Calculated properties

When Ru2Si [Pnma] is calculated with HSE06, the theoretical band-gap energy is 0.00 eV.

When AuRbC2 [P4/mmm] is calculated with TASK, the theoretical band-gap energy is 2.94 eV.

When ordered ZnTe0.25S0.25Se0.5 [I-4] ((1,1) superlattice) is calculated with evGW@r2SCAN (remark: doubtful: differences from other cells or methods may come from unequal k-meshes, smearings or other settings), the theoretical band-gap energy is 2.70 eV.

When ordered LaZr0.5Ti0.5Si [P-4m2] is calculated with PBEsol+DMFT, the theoretical band-gap energy is 0.00 eV.

When ordered ScTa0.5Nb0.5N2 [R3m] ((1,1) superlattice) is calculated with r2SCAN (remark: doubtful: the gap is so narrow that the bands may be crossed or inverted), the theoretical band-gap energy is 0.11 eV.

When antiperovskite InSc3N [Pm-3m] is calculated with vdW-DF-cx, the theoretical band-gap energy is 0.00 eV.

When Rh2HfAsP [P3m1] ((1,1) superlattice) is calculated with TPSS, the theoretical band-gap energy is 0.00 eV.

When LaCuHgAu [C2/m] (2 + 2 superlattice) is calculated with HSE06, the theoretical band-gap energy is 0.00 eV.

When InSeS [C2/m] is calculated with HSE06, the theoretical band-gap energy is 1.35 eV.

Measurements on MgAl2S4 (Pnma) find a band gap of 4.14 eV (single crystal, 300 K, optical energy gap). We ran B3LYP on magnesium thioaluminate (MgAl2S4) [I-4] and found that its theoretical band-gap energy is 4.99 eV.

When MoCrO4 [R3m] ((1,1) superlattice) is calculated with HSE06, the theoretical band-gap energy is 0.00 eV.

When AlPt2 [I4/mmm] is calculated with r2SCAN+SOC, the theoretical band-gap energy is 0.00 eV.

When Al2Pt2LaAg [P-3m1] is calculated with r2SCAN, the theoretical band-gap energy is 0.00 eV.

When LaBaNO [R3m] is calculated with BEEF-vdW, the theoretical band-gap energy is 1.17 eV.

When LaYAl2O6 [P4/mmm] (1 + 1 superlattice) is calculated with LDA, the theoretical band-gap energy is 3.13 eV.

We ran vdW-DF-C09 on BaPbZn2Sb2F2 [P21/m] (2 + 2 superlattice) and found that its theoretical band-gap energy is 0.26 eV.

In the lab, AlP (F-43m) shows a band gap of 2.43 eV. When NiAs-type aluminum phosphide [P6_3/mmc] is calculated with LDA, the theoretical band-gap energy is 0.00 eV.

When LiNi3 [Pm-3m] is calculated with LAK, the theoretical band-gap energy is 0.00 eV.

We ran PBEsol on ordered Hf0.5Ti0.5Ag [Pmm2] ((3,3) superlattice) and found that its theoretical band-gap energy is 0.00 eV.

When PtNiMo2 [Pmm2] ((3,3) superlattice) is calculated with r2SCAN, the theoretical band-gap energy is 0.00 eV.

When a two-dimensional (2D) nanosheet of Co2AsTe2 (180°-twisted bilayer, Te-on-Te stacking) is calculated with r2SCAN+rVV10, the theoretical band-gap energy is 0.00 eV.

We ran HSE06 on Cd3CoMg2 [R-3m] and found that its theoretical band-gap energy is 0.00 eV.

We ran r2SCAN on ordered Cd0.75Mg0.25Se [R3m] and found that its theoretical band-gap energy is 1.37 eV.

When a sheet of Ge2SeTe (two layers, parallel, Se over Ge) is calculated with HSE06, the theoretical band-gap energy is 0.00 eV.

We ran r2SCAN on SrCaAu2Zn2 [Pmc21] (1 + 1 superlattice) and found that its theoretical band-gap energy is 0.00 eV.

When MnCrS4 [P-6m2] (1 + 1 superlattice) is calculated with HSE06+D3(BJ), the theoretical band-gap energy is 0.00 eV.

We ran LAK on Cr2Ru5Rh5 [Pmmm] (1 + 1 superlattice) and found that its theoretical band-gap energy is 0.00 eV.

We ran r2SCAN on ordered CuSi0.5Ge0.5AsS [R3m] ((2,2) superlattice) and found that its theoretical band-gap energy is 0.00 eV.

When Mn2Co2SiGe [P-6m2] (1 + 1 superlattice) is calculated with PBEsol+DMFT, the theoretical band-gap energy is 0.00 eV.

We ran PBEsol+DMFT on CuPdTe2Se2 [P2/m] ((1,1) superlattice) and found that its theoretical band-gap energy is 0.00 eV.

When Cu3NiPt2Pd2 [P4mm] ((1,1) superlattice) is calculated with PBEsol+DMFT, the theoretical band-gap energy is 0.00 eV.

We ran HSE06+D3(BJ) on a sheet of HfBiTe (two layers, parallel, Te over Hf) and found that its theoretical band-gap energy is 0.00 eV.